Computed values

PET-OMAD-S+D3(BJ) (machine-learned potential) run on Ge₂Hg₃MgSe₈ (C2) finished: formation energy = -0.3 eV per atom
DFT-LDA run on NbO₈Sc₂Ta (P2), -1.2% uniaxial strain along [100] finished: energy relative to the unstrained cell = 0.725 meV/atom, uniaxial stress, positive in tension = -1.716 GPa
GGA-PBE run on LuO₆Sc₂Y (I4̄2m), on the lattice of YLuAl2O6 finished: mean distance to the nearest neighbour = 1.968 Å, mean distance from the Sc site to its 6 nearest neighbours = 1.925 Å
PBE0 run on CdHg₅S₆ (Pm), -2.25% biaxial strain in the (001) plane finished: computed band gap = 1.2 eV
SevenNet-l3i5 (machine-learned potential) run on ScInO3 (R3c) finished: elastic constant C44 = 66.21 GPa
r²SCAN run on vacancy-ordered double perovskite rubidium hexachlorostannate(IV), -1.5% uniaxial strain along [110] finished: computed smallest direct gap = 3.004 eV [lab value: unstrained Rb2SnCl6 (Fm-3m): optical gap = 4.42 eV (powder, diffuse reflectance)]
GGA-PBE run on TaNbSe5 (Imma) finished: formation energy = -0.4 eV per atom
GGA-PBE run on Nb₂Se₃ (P2₁/m), -2.4% uniaxial strain along [100] finished: density of states within about 0.2 eV of the Fermi level = 0.513 states/eV per atom, energy relative to the unstrained cell = 3.408 meV/atom, uniaxial stress, positive in tension = -2.286 GPa